crystal & space group & system & experimental value & functional & remark & result \\
\hline
C15 MgCu$_{2}$ & - & - & volume = 14.42 Å³/atom (diffraction) & EAM (force field) & - & volume 15.2 Å³/atom \\
MnSe & Fm-3m & (001) surface, 10.2 Å film & - & GGA-PBE & doubtful: it includes the strain energy of another functional's geometry & surface energy 0.10 J/m2 \\
Be2LaScO5 & Cc & - & - & GGA-PBEsol & - & hole mass (harmonic mean over directions) 1.233 m_e \\
MgS2 & R-3m & (11-20) surface, 3.9 Å film & - & vdW-DF-cx & - & ionization energy 5.57 eV \\
Mg3SSe2 & I-4m2 & (100) surface, 8.3 Å film & - & r²SCAN & - & electron affinity 3.06 eV \\
(010)-oriented monoclinic ZnCd$_{2}$Hg$_{3}$S$_{3}$Te$_{3}$ surface & Cm, #8 & film thickness 19.5 Å & - & PET-OMat-S+D3(BJ) (machine-learned potential) & - & surface energy 0.32 J/m2 \\
trigonal Mg$_{2}$HgS$_{2}$Se & P3m1, #156 & substitutional antimony impurity at the selenium site, site fraction 1/4 & - & PBEsol+D3 & doubtful: it includes the strain energy of another functional's geometry & substitution energy 1.59 eV \\
diamond-cubic Ge & Fd-3m & (111) surface, 10.0 Å film, hydrogen-capped & - & HSEsol & - & ionization energy 4.91 eV \\
hexagonal SnReS$_{4}$ & P$\bar{6}$m2, #187 & substitutional selenium impurity at the sulfur site (next to 3 Re), site fraction 1/16 & - & PBE+D3(BJ) & - & density of states within about 0.4 eV of the Fermi level 0.348 states/eV per atom \\
Ca$_{2}$CuO$_{2}$Br$_{2}$ & - & substitutional selenium impurity at the bromine site in a sheet, site fraction 1/8 & - & GGA-PBEsol & - & substitution energy 2.09 eV \\
InGaAl₂O₆ & Cm, no. 8 & Pb substitutional on In, 1 of 4 replaced & - & PBEsol+D3(BJ) & - & net spin moment of the cell 0.924 μB; largest spin moment on one atom 0.236 μB \\
tetragonal SnPbSeS & I$\bar{4}$m2, #119 & - & - & GGA-PBEsol & - & density 6.941 g/cm³; mean distance to the nearest neighbour 2.913 Å; lattice constant a 5.936 Å; lattice constant c 11.87 Å; mean distance from Se to its 6 nearest neighbours 2.992 Å; mean distance from S to its 6 nearest neighbours 2.944 Å \\
monoclinic In$_{2}$Ga$_{4}$AsSb$_{5}$ & Pm, #6 & - & - & GGA-PBEsol & - & lattice constant a 7.557 Å; lattice constant b 4.367 Å; lattice constant c 10.73 Å \\
fcc titanium & - & - & Ti (P63/mmc): volume = 17.66 Å³/atom (diffraction) & GGA-PBEsol & - & volume 16.6 Å³/atom \\
(11$\bar{2}$0)-oriented rhombohedral ScCdInO$_{4}$ surface & R3m, #160 & film thickness 5.2 Å & - & MACE-MPA-0 (machine-learned potential) & - & surface energy 0.99 J/m2 \\
(110)-oriented half-Heusler YAuPb surface & - & film thickness 14.3 Å & - & GGA-PBEsol & - & surface energy 1.22 J/m2 \\